- MgCd2Se3 in C2/m, No. 12: HSE06 volume 22 Å³ per atom
- MgCd3AsSe2I in P1, No. 1: HSE06 volume 31 Å³ per atom
- Al4SnSiTe2 in I-4, No. 82: WC volume 28 Å³ per atom
- TiTaSb in I4/mmm, No. 139: r2SCAN+SOC volume 19 Å³ per atom
- W2Cu3Pt9Ni2 in Fmm2, No. 42: MACE-MPA-0 (machine-learned potential) volume 14 Å³ per atom
- BaBi2S6 in C2/m, No. 12: r2SCAN volume 30 Å³ per atom
- Fe4Co8Si3Ge in Pm-3m: PBEsol volume 11 Å³ per atom
- Li2BrI in I-42d, No. 122: r2SCAN volume 29 Å³ per atom
- CuNiAl12 in R-3, No. 148: EAM (force field) volume 16 Å³ per atom
- MgHf2Ni4Al in P-3m1: r2SCAN+rVV10 volume 14 Å³ per atom
- TiNbRuAl5 in P4/mmm: optB88-vdW volume 16 Å³ per atom
- MgHfSb in P4/nmm, No. 129: r2SCAN-L volume 23 Å³ per atom
- ZrMo3C2N2 in C2/m, No. 12: r2SCAN volume 11 Å³ per atom
- Ti5Rh4Pt in P4/mmm, No. 123: PBEsol volume 15 Å³ per atom
- Au3In2Sb in Cmcm, No. 63: CHGNet 0.3.0 (machine-learned potential) (remark: doubtful: it relaxed to a cell whose proportions differ from the given one's by over 8%) volume 23 Å³ per atom
- Ag2InGa2Sn3 in C222, No. 21: r2SCAN+SOC volume 22 Å³ per atom
- La2PbGe2 in P4/mbm: r2SCAN volume 27 Å³ per atom
- Ni2InSn3 in Pn-3m, No. 224: PBEsol volume 20 Å³ per atom
- K2OsO2F4 in C2/m, No. 12: SevenNet-0 (machine-learned potential) volume 16 Å³ per atom
- Sr7CaRu4Ga4 in R3m, No. 160: PET-OMAD-S (machine-learned potential) volume 31 Å³ per atom
- B1 YTe: optPBE-vdW volume 30 Å³ per atom [experiment: volume 28.30 Å³/atom (diffraction)]
- Fe5CoPt4 in Pmmm, No. 47: PBEsol volume 13 Å³ per atom
- PdGeS4 in P2/m, No. 10: HSE06+D3 volume 19 Å³ per atom
- BaAgF5 in P-1, No. 2: r2SCAN volume 16 Å³ per atom